First-principles data

| Compound | Space group | Theory | Volume [Å^3/atom] | experiment |
|---|---|---|---|---|
| Sb2TeSe2 | C2/m | rev-vdW-DF2 | 29 | Sb2TeSe2 (R3m): volume = 28.79 Å³/atom (diffraction) |
| Hf₂ZrSi₂ | Pmc2₁ | r2SCAN meta-GGA | 18 | - |
| Ca2Mn3O8 | C2/m | r2SCAN meta-GGA | 11 | volume = 11.53 Å³/atom (diffraction) |
| Co₂AlO₄ | Imma | r2SCAN meta-GGA | 9 | - |
| HgZnSeS | R3m | r2SCAN+rVV10 | 24 | - |
| RbAgTe | P63/mmc | r2SCAN+rVV10 | 33 | - |
| MgV6O5F19 | P1 | r2SCAN+U | 13 | - |
| LaPt₈PbB₂ | P6/mmm | r2SCAN meta-GGA | 17 | - |
| La₂ZnGa₃ | Fmmm | r2SCAN meta-GGA | 24 | - |
| Pr₂CoC | Cmcm | r2SCAN meta-GGA | 22 | - |
| LiCaAs | Pnma | r2SCAN+rVV10 | 20 | - |
| Fe₅Co₂ | R3̄m | r2SCAN meta-GGA | 12 | - |
| Sr₃Ni₄Zn₄ | I4̄3m | r2SCAN meta-GGA | 19 | - |
| TiSb | P63/mmc | r2SCAN meta-GGA | 22 | - |
| CuV₄O₁₁ | Cm | r2SCAN+U | 11 | - |
| Sc₃Rh₄Cd | R3̄m | r2SCAN meta-GGA | 16 | - |
| La₃Ni₂Ge₂ | Immm | DFT (PBEsol) | 23 | - |
| Pb4SnTeS4 | R3m | HSE06+D3 | 26 | - |
| BaCaNI | R3̄m | r2SCAN+rVV10 | 26 | - |
| Bi₃InS₆ | P2₁/m | rev-vdW-DF2 | 26 | - |
| La₂NiRhO₆ | P2₁/c | r2SCAN+U | 12 | - |
| Nb₂Pt₃ | Immm | r2SCAN meta-GGA | 16 | - |
| Ta₃Co₃C | Fd3̄m | r2SCAN meta-GGA | 13 | - |
| MgHg₂Se₃ | Imm2 | r2SCAN+U | 28 | - |